SnIrTe4 (C2) was studied in HISS (remark: doubtful: it includes the strain energy of another functional's geometry), where its relative energy vs. C2/m ordering equals 7.932 meV per atom.
BiTeF (P63mc) was studied in PET-MAD-S 1.6+D3(BJ) (machine-learned potential) (remark: without LO-TO splitting), where its highest Γ-point phonon frequency equals 214 cm^-1.
Within hybrid DFT (HSE06), HfAu3NaTe4 (P-43m) ((001) biaxial strain, ε = +3.6%) is found to have a calculated direct band gap of 1.540 eV, a hole effective mass (harmonic mean over directions) of 0.371 m_0, a total energy per atom referenced to zero strain of 12.35 meV per atom and a mean in-plane stress σ∥ (positive = tensile) of 1.676 GPa.
Within DFT (r2SCAN), AuNiBa6 (P-31c) is found to have an elastic tensor component C33 of 28.09 GPa, an elastic tensor component C44 of 6.64 GPa, a VRH Poisson's ratio of 0.259, a polycrystalline longitudinal elastic wave velocity vl of 2.256 km s⁻¹, a speed of sound (shear waves, polycrystal) of 1.287 km s⁻¹ and a ΘD (elastic) of 114.8 K.
Sn2Ag3Ni3 (P4mm) (under biaxial strain of -3.6% in the (001) plane, other dimensions fixed) was studied in DFT (r2SCAN), where its near-Fermi-level density of states (DOS, window half-width ≈ 0.2 eV) equals 0.508 states/eV per atom and its mean in-plane stress σ∥ (positive = tensile) equals -11.04 GPa.
Pd3NiFe12 (Pm-3m) (with the lattice vectors of Fe12Co3Ni) was studied in hybrid DFT (HSE06), where its calculated VBM–CBM gap equals 0.00 eV.
Within RPA@r2SCAN, VAl3O7 (R3m) is found to have a ΔEf of -2.99 eV per atom.
MgHg5Te6 (P3m1) (+1.5% uniaxial strain along [11-20], other dimensions held) was studied in DFT (r2SCAN), where its ⟨dNN⟩ equals 2.848 Å, its shortest center-to-vertex distance in the Mg coordination polyhedron equals 2.820 Å and its d_max from Mg to its first coordination shell equals 2.827 Å.
ZnLiNaS2 (I-4m2) was studied in DFT-PBEsol, where its mass density equals 2.891 g/cm³, its ⟨dNN⟩ equals 2.534 Å, its cell length a equals 3.820 Å, its c-axis length equals 12.55 Å and its avg. NN distance at the Na site (20 neighbors) equals 3.520 Å. When ZnLiNaS2 (P-3m1) is measured, the density is 2.885 g/cm³ (calculated from X-ray cell).
CuUC2 (P4/nmm) was studied in MACE-MPA-0 (machine-learned potential), where its Hill shear modulus equals 76.01 GPa, its Hill Young's modulus EH equals 202.6 GPa, its elastic tensor component C11 equals 296.5 GPa, its elastic tensor component C12 equals 175.1 GPa, its elastic tensor component C13 equals 132.9 GPa and its elastic tensor component C33 equals 338.4 GPa.
Hf2SnBaO6 (Fm-3m) was studied in hybrid DFT (HSE06), where its calculated direct band gap equals 3.857 eV.
Within r2SCAN+D3(BJ), ZrTeS4 (P2/m) is found to have an avg. NN distance at the Zr site (6 neighbors) of 2.578 Å.
C10H8ClN3 (P-1) was studied in DFT (LDA), where its cell volume per atom equals 9.3 Å³ per atom. As measured, it has a volume of 10.36 Å³/atom (100 K, diffraction).
SrCsCO3F (P-6m2) ((11-20) biaxial strain, ε = -3%) was studied in DFT-PBEsol, where its cell volume per atom equals 16.6 Å³ per atom.
Gd2Rh3Al (R-3m) was studied in DFT (r2SCAN), where its elastic tensor component C13 equals 97.32 GPa, its elastic tensor component C33 equals 237.9 GPa, its elastic tensor component C44 equals 27.69 GPa, its highest spin moment of any atom equals 7.070 Bohr magnetons, its VRH Poisson's ratio equals 0.339 and its polycrystalline longitudinal elastic wave velocity vl equals 4.455 km s⁻¹.
Al4TeSeS2 (P1) was studied in HSE06+D3, where its mass density equals 3.073 g/cm³, its ⟨dNN⟩ equals 2.379 Å, its cell length a equals 7.435 Å, its lattice parameter b equals 7.441 Å, its c-axis length equals 8.911 Å and its avg. NN distance at the Al site (4 neighbors) equals 2.465 Å.
Cu3Ni2Co2 (Imm2) (under 8 GPa) was studied in HISS, where its near-Fermi-level density of states (DOS, window half-width ≈ 0.2 eV) equals 0.281 states/eV per atom, its spin polarization near the Fermi level equals -28.02 % and its highest spin moment of any atom equals 2.238 Bohr magnetons.
Tl2LaNaI6 (R3) was studied in DFT-PBEsol, where its mass density equals 5.080 g/cm³, its ⟨dNN⟩ equals 3.203 Å, its cell length a equals 8.401 Å, its c-axis length equals 21.37 Å and its avg. NN distance at the Tl site (6 neighbors) equals 3.445 Å.
Within MS1, BiTl2SbO8 (Immm) is found to have a ΔEf of -0.91 eV per atom.
InMoN2 (R-3m) was studied in PBEsol+DMFT, where its largest paramagnetic-state d-shell local moment at long times equals 0.181 Bohr magnetons, its largest unscreened (instantaneous) d-shell local moment equals 1.685 Bohr magnetons and its quasiparticle mass renormalisation equals 1.109.
Within evGW0@r2SCAN, carbon diselenide (CSe2) (Cmce) (under 0.5 GPa) is found to have a calculated VBM–CBM gap of 4.48 eV.
Hg8Ge (I4/mmm) (with the lattice vectors of Au8Ge) was studied in hybrid DFT (HSE06), where its calculated VBM–CBM gap equals 0.00 eV.
Within HSE06+BSE, SrB2O4 (Cccm) (on the lattice of CaB2O4) is found to have an Eb (lowest direct exciton) of 0.837 eV, an E_opt (first bright exciton) of 6.815 eV, a photon energy at which the absorption coefficient reaches 10 μm⁻¹ of 6.727 eV, a R(589 nm) of 7.611 % and a real part of the complex refractive index at 589 nm of 1.762. Measurements on unstrained SrB2O4 (Pbcn) find a refractive index of 1.66 (powder, at 589 nm, greatest principal value, grain immersion).
TaMo2TiSi4 (Pmm2) (under biaxial strain of +2.4% in the (100) plane, other dimensions fixed) was studied in LAK, where its calculated VBM–CBM gap equals 0.00 eV.
Within DFT (r2SCAN), ε1-copper germanide (Pmmn) (+0.8% [010] uniaxial strain) is found to have a near-Fermi-level density of states (DOS, window half-width ≈ 0.2 eV) of 0.262 states/eV per atom, a total energy per atom referenced to zero strain of 0.168 meV per atom and a uniaxial stress σ (positive in tension) of 0.905 GPa.
Cr3NbC4 (Pm-3m) ((001) biaxial strain, ε = -2%) was studied in DFT-PBEsol, where its cell volume per atom equals 8.8 Å³ per atom.
Within evGW0@r2SCAN, ScGe2BiTe5 (P3m1) is found to have a calculated direct band gap of 0.976 eV.
Within WC, Al2ZnTa (P4/mmm) is found to have a near-Fermi-level density of states (DOS, window half-width ≈ 0.2 eV) of 0.446 states/eV per atom and an average Fermi velocity of 5.982 10⁵ m/s.
Within DFT (r2SCAN), Nb3WPt4Si4 (Pm) is found to have a near-Fermi-level density of states (DOS, window half-width ≈ 0.4 eV) of 0.503 states/eV per atom.
Within DFT (LDA), Ni2Fe2Co3Mn (P-4m2) (remark: not the ground state; doubtful) is found to have a near-Fermi-level density of states (DOS, window half-width ≈ 0.2 eV) of 0.978 states/eV per atom, a spin polarization near the Fermi level of -29.23 %, a Hill shear modulus of 135.2 GPa, a Hill Young's modulus EH of 341.2 GPa, an elastic tensor component C11 of 354.0 GPa and an elastic tensor component C12 of 195.8 GPa.
Within AM05, In2CaSb (P4/mmm) (under 3 GPa) is found to have a near-Fermi-level density of states (DOS, window half-width ≈ 0.2 eV) of 0.435 states/eV per atom.
Within DFT (r2SCAN), Y2Ni4AlGe3 (P-4m2) (-1.5% uniaxial strain along [100]) is found to have a near-Fermi-level density of states (DOS, window half-width ≈ 0.2 eV) of 0.590 states/eV per atom, a total energy per atom referenced to zero strain of 1.597 meV per atom and a uniaxial stress σ (positive in tension) of -2.307 GPa.